First-principles data

NbV₄Ge in Cmmm, no. 65 by HSE06 => volume per atom 14 Å3/atom
Mg₂Sb₂O₇ in C2/m, no. 12 by MS2 => volume per atom 14 Å3/atom
Cs₂AlCl₅ in I4mm, no. 107 by PET-OMAD-S (machine-learned potential) => volume per atom 33 Å3/atom
CsO in Immm, no. 71 by PET-OMAD-S (machine-learned potential) => volume per atom 25 Å3/atom [measured: volume 26.11 Å³/atom (diffraction)]
NaBa₂SbO in P4/mmm, no. 123 by PBEsol => volume per atom 28 Å3/atom
B₄P₃Sb in P3m1, no. 156 by LDA => volume per atom 13 Å3/atom
KNaS in P6₃/mmc, no. 194 by r2SCAN => volume per atom 25 Å3/atom
chalcopyrite CuGaS₂ in I4̄2d, no. 122 by PBEsol => volume per atom 18 Å3/atom [measured: volume 18.75 Å³/atom (diffraction)]
K₂MgCdAs₂ in P4̄m2, no. 115 by PET-OMAD-S (machine-learned potential) => volume per atom 26 Å3/atom
LaBrI2 in P21/m by PBEsol => volume per atom 35 Å3/atom
Ac₂YTl₃Te₆ in C2/m, no. 12, under biaxial strain of +1% in the (010) plane by PBEsol => volume per atom 37 Å3/atom
SrMg2N2 in P-3m1, -0.75% uniaxial strain along [1-100] by PET-OMat-S (machine-learned potential) => volume per atom 15 Å3/atom
Co₂PdNi₂ in C2/m, no. 12 by HSE06 => volume per atom 13 Å3/atom
TiPdGe in P6̄2m, no. 189 by r²SCAN+SOC => volume per atom 16 Å3/atom [measured: volume 15.52 Å³/atom (293 K, diffraction)]
Zn₂GeO₄ in Imma, no. 74 by r²SCAN+D3(BJ) => volume per atom 10 Å3/atom [measured: Zn2GeO4 (R-3): volume 13.41 Å³/atom (diffraction)]
MoP in P6̄m2, no. 187, under biaxial strain of +1% in the (112̄0) plane by PBEsol => volume per atom 14 Å3/atom [measured: unstrained MoP (P-6m2): volume 14.35 Å³/atom (diffraction)]
Pb4ZnS5 in R-3m by PBEsol => volume per atom 24 Å3/atom
Sc₃BrCl₂I₆ in Cm, no. 8 by HSE06+D3(BJ) => volume per atom 39 Å3/atom
Nb₃Rh in Pm3̄n, no. 223 by PBEsol => volume per atom 17 Å3/atom [measured: volume 16.73 Å³/atom (diffraction)]
InAl₃Sb₄ in P4̄3m, no. 215 by r²SCAN+D3(BJ) => volume per atom 30 Å3/atom
AgGeSeS2 in C2/m by BEEF-vdW => volume per atom 26 Å3/atom
CuMg₂GaS₄ in I4̄, no. 82 by HSE06 => volume per atom 21 Å3/atom
Sc₂ZnPd in Fm3̄m, no. 225 by PET-MAD-S 1.6 (machine-learned potential) => volume per atom 18 Å3/atom
ScAuZnIn in F4̄3m, no. 216 by PET-OMAD-S (machine-learned potential) => volume per atom 18 Å3/atom